Simulation summary

formula, symmetry, case, method, remark, result, observed
CuAl₂Se₃I, Cm, -, PBEsol, -, elastic Debye temperature 247.1 K, -
Ta8Cu, I4/mmm, -, r²SCAN+D3(BJ)-ATM+SOC, -, calculated band gap 0.00 eV, -
Ni₅Cu, P4/mmm, -, rVV10+SOC, -, net moment 0.45 μB/atom, -
CaZnOS, P63mc, -, r²SCAN+D3(BJ), without LO-TO splitting, top optical phonon 629 cm-1, -
MgCdSnS3, P3m1, on the lattice of MgPbSnS3, HSE06, -, calculated smallest direct gap 1.785 eV, -
Rb5NaC2O6F2, Pm, -, r2SCAN, -, energy of formation -2.10 eV/atom, -
ordered Mg₀.₅Hg₀.₅O, R3̄m, -, MACE-MPA-0 (machine-learned potential), -, volume 14.0 Å³/atom, -
ordered Ga₀.₆Al₀.₄As₀.₂Sb₀.₈, R3m, "-2.4% [0001] uniaxial strain, lateral dimensions fixed", LDA, -, density of states within about 0.2 eV of the Fermi level 0.050 states/eV per atom, -
K3H3Br2ClI3, P1, -, r2SCAN, -, volume 38.2 Å³/atom, -
BaSrCu4, P6/mmm, -, PBEsol, -, lowest optical phonon at the zone centre (negative if imaginary) 71.63 cm⁻¹; resistivity from phonons at 300 K (in the basal plane) 12.04 μΩ cm; resistivity from phonons at 300 K (along c) 26.59 μΩ cm; electron-phonon coupling constant λ 0.246; electrons' mean free path at 300 K 12.70 nm, -
B₃AlN₃As, Cm, -, r2SCAN, -, lowest optical phonon at the zone centre (negative if imaginary) 204.1 cm⁻¹, -
wurtzite ZnSe, P6₃mc, -, r2SCAN, -, volume 22.7 Å³/atom, volume = 22.39 Å³/atom (diffraction)
BeTe, F4̄3m, -, PET-MAD-S 1.6 (machine-learned potential), -, volume 22.7 Å³/atom, -
PbCd2S3, Imm2, "+4.5% uniaxial strain along [001], other dimensions held", HSE06, -, calculated smallest direct gap 2.752 eV, -
NiCoO2, R-3m, +1.2% biaxial strain in the (0001) plane, r²SCAN-L, -, "density of states within about 0.2 eV of the Fermi level 0.279 states/eV per atom; mean Fermi velocity 3.127 10⁵ m/s; energy relative to the unstrained cell 2.301 meV/atom; mean in-plane stress, positive in tension 3.803 GPa", -
BaCd₂O₃, Immm, -, MACE-MPA-0 (machine-learned potential), -, lowest optical phonon at the zone centre (negative if imaginary) -184.5 cm⁻¹, -